Q: What does r²SCAN give for Ti6NbMo2 [P-3m1]?
A: The bulk elastic modulus is 139 GPa.

Q: What does r²SCAN give for Ti3InB [Pm-3m]?
A: The Ti 3d PDOS at E_F (states/eV/Ti atom) is 0.45, the In 5s PDOS at E_F (states/eV/In atom) is 0.00, the In 5p PDOS at E_F (states/eV/In atom) is 0.007 and the B 2p PDOS at E_F (states/eV/B atom) is 0.029.

Task: estimate the r²SCAN result for CaAgAl3 [I4mm].
Answer: CIELAB lightness 80, redness (a*) 4, b* coordinate in CIELAB colour space -2 and C* (CIELAB color) 4

Task: estimate the r²SCAN result for CuAu4Zn4 [I4/mmm].
Answer: N(E_F) including spin-orbit coupling 0.27 per eV per atom

Task: estimate the r²SCAN result for YAgHfS4 [Imma].
Answer: effective mass of holes in the a direction 0.27 m_e, hole eff. mass (c direction) 0.79 m_e and effective mass of holes in the b direction 2.4 m_e

Task: estimate the r²SCAN result for Sr6RhPt2 [P-31m].
Answer: optical absorption per unit volume of a small spherical particle in water between 400 and 700 nm 32 μm²/μm³ and optical absorption per unit volume of a small spherical particle in water between 700 and 1350 nm 9.4 μm²/μm³

Task: estimate the r²SCAN+rVV10 shifted to the HSE06 gap result for Ba2GeSb2 [P2_1/c].
Answer: computed onset energy in excess of the band gap E_g 0.41 eV, photon energy hν at the 10 per micron onset of direct absorption 1.50 eV, direct absorption coefficient at 589 nm 39 per μm and ideal PCE at 0.5 μm absorber thickness (direct transitions only) 16.2 %

Task: estimate the r²SCAN+U result for monazite cerium phosphate (remark: One compound that might be among its lowest competing phases, Ce16O27 (from the Materials Project, space group P1, with 86 atoms in its primitive cell), went uncalculated, so the energy above the hull may be too low).
Answer: energy above hull (E_hull) 0.0 meV atom⁻¹

Q: What does r²SCAN + spin-orbit coupling give for ordered Rb0.5Na0.5CdBr3 [R3]?
A: The energy separation of the spin-split valence bands is 31 meV, the conduction band spin-splitting energy is 0.00 meV and the SOC-induced spin-splitting parameter α (conduction band) is 0.05 eV Å.

Task: estimate the r²SCAN result for TiCrC2 [P6_3/mmc] (remark: metallic, and in good metals electrons carry most of the heat).
Answer: Pugh's ratio B/G 1.35, longitudinal sound velocity v_L 9.54 km s⁻¹, transverse elastic wave velocity v_t 5.82 km s⁻¹, average sound velocity 6.43 km s⁻¹, Debye characteristic temperature 917 K and minimum phonon thermal conductivity 2.7 W/m-K

Task: estimate the r²SCAN+rVV10 result for cubic cesium tin bromide [Pm-3m].
Answer: elastic shear modulus 10.8 GPa, Young's modulus 28.0 GPa, negative ratio of transverse to axial strain 0.30, density 4.24 g/cm³, K 23.7 GPa and A_U 2.8

Task: estimate the r²SCAN+U result for orthorhombic copper germanate [Pmma].
Answer: maximum integrated spin magnetization within an atomic sphere 0.73 μ_B and energy difference E_non-AM − E_AM between the most stable non-altermagnetic and altermagnetic orders -14 meV per magnetic atom

Q: What does r²SCAN+rVV10 give for Sr2Ca4Sb3F2 [I4/mmm]?
A: The electric field gradient V_zz at Sr is -0.55 ×10²¹ V/m², the quadrupole asymmetry parameter for strontium is 0.00, the modulus of the strontium nuclear quadrupole coupling e²Qq/h is 4.03 MHz, the highest nuclear quadrupole resonance frequency of strontium is 0.672 MHz, the electric field gradient V_zz at Ca is 2.07 ×10²¹ V/m² and the quadrupole asymmetry parameter for calcium is 0.01.

Task: estimate the r²SCAN result for ZrRhPtCu [Pmmm].
Answer: volume per atom 15.2 Å3/atom

Task: estimate the r²SCAN+rVV10 result for SnSbTe3 [P2_1/m].
Answer: mean interband ε″ (800–2500 nm) 15

Q: What does r²SCAN give for LaRh2Al2 [P4/nmm]?
A: The resistivity × MFP, worst axis is 29.5 ×10⁻¹⁶ Ω m².